First-principles data

Q: What does DFT-r2SCAN give for TiAgAl2 in P4/mmm?
A: The electrical resistivity at 300 K is 27 μΩ cm.

Task: estimate the DFT-PBEsol result for L12 NbIr$_3$.
Answer: second-order elastic constant C$_{44}$ 270.4 GPa, Poisson's ratio ν$_H$ in the Hill approximation 0.236, isotropic aggregate V$_P$ 5.837 km s⁻¹, v$_t$ (polycrystal) 3.432 km s⁻¹ and θ$_D$ from the mean sound velocity 463.1 K

Q: What does DFT (LDA) give for L10 PtZn in P4/mmm (at 5 GPa)?
A: The V/N is 13 Å3/atom.
When PtZn (P4/mmm) at ambient pressure is measured, the volume is 14.40 Å³/atom (diffraction).

Q: What does DFT-PBEsol give for β-PdCu ((110) biaxial strain, ε = +3%)?
A: The electrical resistivity at 300 K is 5 μΩ cm.
When unstrained PdCu (Pm-3m) is measured, the resistivity is 5.48 μΩ cm (polycrystal, 295 K, resistometry).

Task: estimate the DFT (LDA) result for bcc potassium.
Answer: N(E) within ~0.2 eV of E$_F$ 0.726 states/eV per atom, average electron speed at the Fermi level 8.119 10⁵ m/s, Hill shear modulus 1.44 GPa, Hill-averaged Young's modulus 3.92 GPa, second-order elastic constant C$_{11}$ 5.10 GPa and second-order elastic constant C$_{12}$ 4.33 GPa
Experiment gives it a shear modulus of 1.3 GPa (bcc), a Young's modulus of 3.4 GPa, a C11 of 3.71 GPa (single crystal, 298 K) and a C12 of 3.14 GPa (bcc, single crystal, 298 K).

Task: estimate the RPBE result for B2 CuZn (at a pressure of 12 GPa) (remark: doubtful).
Answer: N(E) within ~0.2 eV of E$_F$ 0.244 states/eV per atom

Task: estimate the HSE06+D3(BJ) result for rutile-type silica.
Answer: theoretical VBM–CBM gap 7.5 eV
Measurements on it find an optical gap of 8.75 eV (single crystal, 290 K, optical absorption threshold).

Task: estimate the PET-OMAD-S (machine-learned potential) result for rhombohedral MgGeO$_2$ in R-3m.
Answer: second-order elastic constant C$_{44}$ 108.6 GPa, Poisson's ratio ν$_H$ in the Hill approximation 0.186, isotropic aggregate V$_P$ 7.659 km s⁻¹, v$_t$ (polycrystal) 4.759 km s⁻¹ and θ$_D$ from the mean sound velocity 697.6 K

Q: What does DFT-PBEsol give for ZrMoSi2 in R-3m?
A: The lowest zone-center optical phonon frequency (negative if imaginary) is 148.2 cm⁻¹.

Q: What does PET-OMAD-S (machine-learned potential) give for elpasolite cesium silver bismuth bromide?
A: The Hill shear modulus is 9.27 GPa, the Hill-averaged Young's modulus is 24.79 GPa, the second-order elastic constant C$_{11}$ is 43.20 GPa, the second-order elastic constant C$_{12}$ is 16.34 GPa, the second-order elastic constant C$_{44}$ is 7.21 GPa and the Poisson's ratio ν$_H$ in the Hill approximation is 0.337.
In experiments on it, the Young's modulus is 22.6 GPa, the C11 is 44.52 GPa (single crystal, inelastic X-ray scattering), the C12 is 17.6 GPa (by inelastic x-ray scattering, on a single crystal) and the C44 is 10.1 GPa (single crystal, 293 K, Brillouin light scattering).

Q: What does DFT-r2SCAN give for orthorhombic NbTiMo$_2$ in Cmmm (remark: without LO-TO splitting)?
A: The highest Γ-point phonon frequency is 245 cm⁻¹.

Task: estimate the AM05 result for bcc sodium.
Answer: second-order elastic constant C$_{44}$ 6.17 GPa, isotropically averaged Drude plasma energy 5.952 eV, ρ × λ (directional average) 14.23 10⁻¹⁶ Ω m² and Poisson's ratio ν$_H$ in the Hill approximation 0.336
As measured, Na (Im-3m) has a C44 of 4.2 GPa (300 K), a plasma energy of 5.91 eV (from optical plasma edge, core polarisation neglected) and a Poisson's ratio of 0.34 (bcc, 298 K, annealed).

Q: What does AM05 give for D022 titanium trialuminide in I4/mmm?
A: The ab-plane ρ × λ is 14.11 10⁻¹⁶ Ω m² and the ρλ along the c-axis is 15.18 10⁻¹⁶ Ω m².

Task: estimate the DFT-PBEsol result for 3C-silicon carbide (-1.6% [110] uniaxial strain).
Answer: electron band mass 0.29 m_e
As measured, unstrained SiC (zincblende, F-43m) has an electron mass of 0.31 m_e.

Q: What does Stillinger-Weber (force field) give for Cd2ZnSeTe2 in I-4m2?
A: The Hill shear modulus is 22.58 GPa, the Hill-averaged Young's modulus is 58.69 GPa, the second-order elastic constant C$_{11}$ is 82.44 GPa, the second-order elastic constant C$_{12}$ is 28.01 GPa, the second-order elastic constant C$_{13}$ is 36.23 GPa and the second-order elastic constant C$_{33}$ is 72.96 GPa.

Q: What does HSE06@PBE give for fluorite-type barium fluoride (+3% [110] uniaxial strain)?
A: The theoretical direct gap E$_g$,dir is 8.897 eV.
When unstrained BaF2 (Fm-3m) is measured, the smallest direct gap is 11.0 eV (far-UV reflectance).

Q: What does PET-OMAD-S (machine-learned potential) give for hexagonal titanium monosulfide (TiS) in P6$_3$/mmc?
A: The Hill shear modulus is 105.9 GPa, the Hill-averaged Young's modulus is 253.0 GPa, the second-order elastic constant C$_{11}$ is 221.1 GPa, the second-order elastic constant C$_{12}$ is 61.50 GPa, the second-order elastic constant C$_{13}$ is 104.3 GPa and the second-order elastic constant C$_{33}$ is 289.0 GPa.

Task: estimate the PET-OMat-S (machine-learned potential) result for B19 WIr in Pmma (+1.5% biaxial strain in the (001) plane).
Answer: V/N 16 Å3/atom
Measurements on unstrained WIr (Pmma) find a volume of 14.78 Å³/atom (diffraction).

Q: What does HSE06@PBE give for wurtzite ZnO in P63mc?
A: The theoretical VBM–CBM gap is 2.6 eV.
Experimentally, it has a band gap of 3.44 eV (wurtzite, direct, low temperature).

Q: What does DFT (LDA) give for cubic potassium hexachlorotungstate(IV) (K$_2$WCl$_6$) in Fm-3m?
A: The N(E) within ~0.2 eV of E$_F$ is 0.871 states/eV per atom.

Task: estimate the DFT-PBEsol result for rhombohedral CdCS$_3$ in R-3c.
Answer: Hill shear modulus 18.75 GPa, Hill-averaged Young's modulus 50.47 GPa, second-order elastic constant C$_{11}$ 102.5 GPa, second-order elastic constant C$_{12}$ 52.67 GPa and second-order elastic constant C$_{13}$ 40.68 GPa

Q: What does EAM (force field) give for hexagonal TiTaCo$_6$ in P-6m2?
A: The K$_0$ is 186 GPa.

Task: estimate the AM05 result for tetragonal TaSiC$_2$ in P-4m2.
Answer: N(E) within ~0.2 eV of E$_F$ 0.513 states/eV per atom and average electron speed at the Fermi level 4.051 10⁵ m/s

Q: What does DFT-PBEsol give for fluorite-type cobalt disilicide (-1% [001] uniaxial strain)?
A: The V/N is 12 Å3/atom.
As measured, unstrained CoSi2 (Fm-3m) has a volume of 12.87 Å³/atom (diffraction).

Q: What does optB88-vdW give for hcp yttrium?
A: The V/N is 32 Å3/atom.
As measured, it has a volume of 33.01 Å³/atom (diffraction).

Q: What does DFT-PBE give for NaCl-type rubidium hydride?
A: The electron band mass is 0.49 m_e.

Task: estimate the DFT-r2SCAN result for rock-salt strontium sulfide in Fm-3m (under uniaxial strain of +2.4% in the [111] direction, other dimensions fixed) (remark: doubtful: the differences between the cells may be largely numerical noise or rounding).
Answer: electron band mass 0.41 m_e

Q: What does EAM (force field) give for cubic palladium (Pd) in Fm-3m?
A: The K$_0$ is 195 GPa.
In experiments on it, the bulk modulus is 181 GPa (fcc).

Q: What does DFT-PBEsol give for tetragonal NbGa$_3$ in I4/mmm ((001) biaxial strain, ε = -0.75%)?
A: The cell length a is 3.745 Å, the lattice parameter c is 8.704 Å, the D$_{calc}$ is 8.217 g/cm³, the average distance from each atom to its closest neighbor is 2.648 Å, the shortest Nb nearest-neighbour distance is 2.648 Å and the first-shell Nb bond distance (max.) is 2.871 Å.
When unstrained NbGa3 (TiAl3 type (DO22), I4/mmm) is measured, a = 3.79 Å.

Q: What does HSE03 give for cubic boron nitride (BN) in F-43m (-2.4% [110] uniaxial strain)?
A: The theoretical direct gap E$_g$,dir is 9.920 eV.
In experiments on BN (hexagonal (layered), P63/mmc), the smallest direct gap is 6.42 eV (film, 300 K, photocurrent excitation spectroscopy).

Q: What does DFT-r2SCAN give for B2 CoAl in Pm-3m (-2% uniaxial strain along [001]) (remark: doubtful)?
A: The average electron speed at the Fermi level is 2.886 10⁵ m/s.

Task: estimate the PBE0 result for rhombohedral alane (AlH$_3$) in R-3c (at a pressure of 15 GPa).
Answer: theoretical VBM–CBM gap 4.9 eV
Measurements on AlH3 (R-3c) at ambient pressure find an optical gap of 3.72 eV (powder, UV-vis diffuse reflectance absorption edge).